DFT-LDA run on AgBr4 [C2/m] (remark: doubtful) finished: DOS within ~0.2 eV of E_F = 0.517 states/eV per atom
MS-B86bl run on Mg5ZrTa3 [C2] finished: DOS within ~0.4 eV of E_F = 0.586 states/eV per atom
PET-MAD-S 1.6+D3(BJ) (machine-learned potential) run on MgLi2I4 [Cmmm, no. 65] finished: ΔH_f = -1.55 eV per atom
DFT (PBEsol) run on Fe2NbB4 [Immm, no. 71] finished: ΔH_f = -0.59 eV per atom
PET-OMat-S (machine-learned potential) run on Cr4TlGa [P4/nmm] (remark: doubtful: it relaxed to a cell whose proportions differ from the given one's by over 8%) finished: ΔH_f = 0.28 eV per atom
DFT (PBEsol) run on GaCo5 [Cmmm, no. 65], NSP calculation finished: volume per atom = 10.4 Å³/atom
DFT (PBEsol) run on Ga2AsSb [Aem2, no. 39] finished: volume per atom = 25.5 Å³/atom
mTASK run on CuLi4Br5 [R3m, no. 160] finished: direction-averaged hole mass m_h (harmonic mean) = 1.641 m_0
rev-vdW-DF2 run on Sn2HfS2Se4 [Cm, no. 8], [010] axis strained uniaxially by +2.4% finished: calculated lowest direct bandgap = 0.422 eV
r2SCAN meta-GGA run on CoRu3WSi5 [P4mm, no. 99], +2.4% biaxial (001) strain at constant perpendicular cell length finished: average nearest-neighbor distance = 2.542 Å, shortest bond length from Ru to its first coordination sphere = 2.547 Å, maximum distance from Ru to its first-shell neighbors = 3.062 Å
GW (G0W0@HSE06) run on B-Ta2O5, +2% biaxial (100) strain at constant perpendicular cell length finished: calculated energy gap = 4.94 eV [observed: unstrained Ta2O5 (phase not stated): band gap 4.0 eV (approximate)]
DFT-LDA run on HgO [P6_3mc, no. 186] (remark: doubtful) finished: reflectivity R(λ = 589 nm) = 25.66 %, real part of the complex refractive index at 589 nm = 2.681, Im(ñ) at 589 nm = 0.935, real part of the complex refractive index at 193 nm = 1.759, Im(ñ) at 193 nm = 1.006 [observed: HgO (montroydite, Pnma): refractive index 2.5 (at 589 nm)]
r2SCAN+rVV10 run on NbMo2Se4Te2 [P3m1] finished: ΔH_f = -0.65 eV per atom
r2SCAN+D3(BJ) run on ZrTe2 [Pa-3, no. 205] finished: ΔH_f = -0.77 eV per atom [observed: ZrTe2 (P-3m1): formation enthalpy -294.1 kJ/mol (powder, 298.15 K, fluorine combustion calorimetry)]
r2SCAN meta-GGA run on BaK2GeSSe3 [P1] finished: electron band mass = 0.56 m_0
HSE06 hybrid DFT run on TaB [Fm-3m, no. 225], cell parameters taken from TaC finished: ν_VRH = 0.252, polycrystalline P-wave velocity = 6.797 km/s, aggregate shear-wave velocity V_S = 3.917 km/s, Debye temperature (elastic) = 582.1 K